DFT (LDA) run on 2H-molybdenum(IV) telluride, +2% (0001) biaxial strain (remark: without LO-TO splitting) finished: top optical phonon = 288 cm⁻¹ [observed: unstrained MoTe2 (P63/mmc): highest zone-centre phonon 290 cm⁻¹ (micro-Raman)]
DFT (LDA) run on SnSi3C2Ge2 in Cm, +1% (001) biaxial strain finished: density of states within about 0.2 eV of the Fermi level = 0.047 states/eV per atom
DFT (LDA) run on CuAu-I ordered InGaAs2 in P-4m2 (remark: doubtful: it includes the strain energy of another functional's geometry) finished: energy of formation = -0.24 eV per atom
DFT-r2SCAN run on NbLaO3 in Pm-3m finished: density = 6.995 g/cm³, mean distance to the nearest neighbour = 2.193 Å, lattice constant a = 4.050 Å, mean distance from the La site to its 12 nearest neighbours = 2.864 Å [observed: a = 4.02 Å (cubic, powder, slight oxygen excess, Debye-Scherrer X-ray diffraction)]
MACE-MPA-0 (machine-learned potential) run on In2ScAlO6 in P-6m2 finished: shear modulus (Hill average) = 68.87 GPa, Young's modulus (Hill average) = 180.6 GPa, elastic constant C11 = 248.2 GPa, elastic constant C12 = 142.3 GPa, elastic constant C13 = 99.75 GPa, elastic constant C33 = 257.1 GPa
DFT-PBE run on MoV4NbC6 in P-6m2 (remark: doubtful) finished: volume = 9.9 Å³ per atom
DFT-PBEsol run on Al2FeLa3O9 in P4/mmm finished: energy of formation = -3.09 eV per atom
DFT-PBE run on TaNbN in P4/nmm finished: density of states within about 0.2 eV of the Fermi level = 0.596 states/eV per atom, shear modulus (Hill average) = 106.3 GPa, Young's modulus (Hill average) = 280.0 GPa, elastic constant C11 = 426.9 GPa, elastic constant C12 = 170.8 GPa, elastic constant C13 = 184.9 GPa
DFT-r2SCAN run on ScGa2N3 in P3m1 finished: calculated smallest direct gap = 2.645 eV
MACE-MPA-0 (machine-learned potential) run on IrCu3Al8 in C222, +1% biaxial strain in the (001) plane finished: volume = 15.4 Å³ per atom
revTPSS run on Al3AsSb2 in P3m1, -2% (10-10) biaxial strain finished: calculated smallest direct gap = 0.521 eV
DFT (LDA) run on Pd3CoGe2Si2 in Pm, under an applied pressure of 6 GPa finished: volume = 13.6 Å³ per atom
DFT-PBEsol run on ordered Rb0.5Li0.5F in C2/c, +1% [100] uniaxial strain finished: mean electron mass = 0.54 electron masses
PET-OMAD-S (machine-learned potential) run on ordered Sn1.5Si3.5C in P3m1 finished: energy of formation = 0.77 eV per atom
PBE+D3(BJ) run on cadmium(II) chloride in R-3m, +4.5% (0001) biaxial strain finished: strain normal to the (0001) plane = -4.677 %
MACE-MPA-0 (machine-learned potential) run on 6H-carborundum in P6_3mc, initial structure: P63mc finished: energy relative to the R3m structure = -0.48 meV/atom